We ran r2SCAN on NaSi$_{19}$C$_{18}$H$_{15}$ (P1) and found that its heat of formation is -0.21 eV atom⁻¹. When N$_2$NaTa (P4$_1$2$_1$2) is calculated with r2SCAN, the net magnetic moment μ is 0.00 μB per atom. When ordered Hf$_{0.4}$Zr$_{0.2}$Ti$_{0.4}$OsIrAl (I$\bar{4}$m2) is calculated with r2SCAN, the shear modulus μ is 141 GPa and the Young's modulus of elasticity is 356 GPa. When Hf$_6$MgN$_3$S$_6$ (P$\bar{3}$1m) is calculated with r2SCAN, the shear modulus μ is 65 GPa and the Young's modulus of elasticity is 159 GPa. We ran r2SCAN on the OsPt$_2$(101) surface (Immm) and found that its E$_{vac}$ − E$_F$ is 5.46 eV. When GeNa$_3$Te$_3$ (P2$_1$/c) is calculated with r2SCAN+rVV10, the shear modulus μ is 10 GPa and the Young's modulus of elasticity is 26 GPa. When C$_3$Lu$_2$N$_6$ (P6$_3$22) is calculated with r2SCAN, the bulk modulus B is 86 GPa. When HgBe4Te5 (P-4m2) is calculated with r2SCAN+rVV10, the calculated density is 5.90 g/cm³, the decomposition energy ΔE$_d$ (compound minus competing phases) is 35 meV atom⁻¹ and the crystal binding energy relative to isolated atoms is 3.25 eV atom⁻¹. When CoCuTe$_2$ (P$\bar{3}$m1) is calculated with r2SCAN+rVV10, the cell volume per atom is 19.0 Å3/atom. When the B$_{15}$Cu$_{16}$InS$_{32}$(110) surface (P$\bar{4}$) is calculated with r2SCAN, the specific surface energy is 0.34 J m⁻². When the SeZr(110) surface (I4$_1$md) is calculated with r2SCAN+rVV10, the E$_{vac}$ − E$_F$ is 3.13 eV. When CaGdLuO$_4$ (Pnma) is calculated with an estimate of Ce³⁺'s light (PBEsol ΔSCF and a learned potential's force constants), the estimated Stokes shift for trivalent cerium is 0.29 eV and the predicted full width at half maximum of each of the two Ce³⁺ emission sub-bands at 300 K is 225 meV. When the (111) surface of SrCaI4 (P212121) is calculated with r2SCAN+rVV10, the specific surface energy is 0.30 J m⁻². When B$_{12}$Ir$_2$Mn$_2$V$_3$ (P$\bar{3}$m1) is calculated with a learned potential, on a structure that the potential relaxed and DFT didn't, the MLIP-relaxed volume (no DFT relaxation) is 8.37 Å3/atom, the ΔE$_f$ with both energy and relaxation from an ML potential instead of DFT is -0.429 eV atom⁻¹ and the machine-learned force field energy above the hull of competing phases (MLFF-optimised geometry, not optimised by DFT) is 60 meV atom⁻¹. We ran r2SCAN on Ge$_{12}$O$_{47}$Si$_{12}$Te (P1) and found that its net magnetic moment μ is 0.00 μB per atom. We ran r2SCAN+rVV10 on ThTe4 (I222) and found that its cell volume per atom is 34.4 Å3/atom.